Calculated properties

Experimentally, TaS2 (P63/mmc) has a work function of 5.6 eV. PBE+D3(BJ) predicts that a sheet of 2H-TaS2 in P63/mmc (1 layer) has an E_vac − E_F of 5.88 eV. DFT (PBEsol) gives a (100) film of Pt2Pd3 (about 8 Å thick ({211} on the underlying cubic axes), with Ru for the outermost Pd) an E_vac − E_F of 5.09 eV. DFT (PBE) gives the (10-10) surface of intermetallic ReRu in P-3m1 (thickness t = 7.1 Å) an E_vac − E_F of 4.73 eV. DFT (PBE) predicts that a (100) film of TiCu (about 8 Å thick) has an E_vac − E_F of 3.55 eV.